[HSE06] ReB₂ (R3̄m): electronic density of states near the Fermi level (within about 0.2 eV) = 0.212 states/eV per atom
[r²SCAN+rVV10] Co₂Ca₂CSi (C2/m): calculated E_gap = 0.00 eV
[r²SCAN] CuLu₃O₆ (P1̄): lowest zone-center optical phonon frequency (negative if imaginary) = 82.57 cm⁻¹
[LDA] zinc-blende ZnS (F-43m): Voigt–Reuss–Hill shear modulus = 37.28 GPa, aggregate Young's modulus Y (VRH) = 97.86 GPa, C11 = 117.6 GPa, C12 = 71.77 GPa, C44 = 51.62 GPa [expt.: shear modulus 31.5 GPa (sphalerite, 298 K), Young's modulus 74.5 GPa (Cleartran), C11 107.9 GPa (cubic, single crystal, 298 K), C12 62.7 GPa (zinc blende), C44 46.1 GPa (zincblende, 300 K)]
[HSE03] Mn3FeAl4 (P4/mmm), +3% biaxial strain in the (110) plane (remark: doubtful: it relaxed to a cell whose proportions differ from the given one's by over 8%): electronic density of states near the Fermi level (within about 0.2 eV) = 0.360 states/eV per atom, degree of spin polarisation around EF = -51.17 %, maximum local spin moment = 4.101 Bohr magnetons, total energy per atom referenced to zero strain = 10.94 meV atom⁻¹, mean in-plane stress (negative in compression) = 3.836 GPa
[PBEsol] ordered Zr₀.₂₅Ti₀.₇₅Cu (P4mm), using the ZrTi₃Au₄ cell parameters: ρ(300 K) = 37.4 μΩ cm
[r²SCAN] InAl5P6 (R3): lowest zone-center optical phonon frequency (negative if imaginary) = 89.50 cm⁻¹
[PET-OMat-S (machine-learned potential)] AlB2-type TaB2 (P6/mmm): atomic volume = 9.2 Å³ per atom [expt.: volume 8.98 Å³/atom (diffraction)]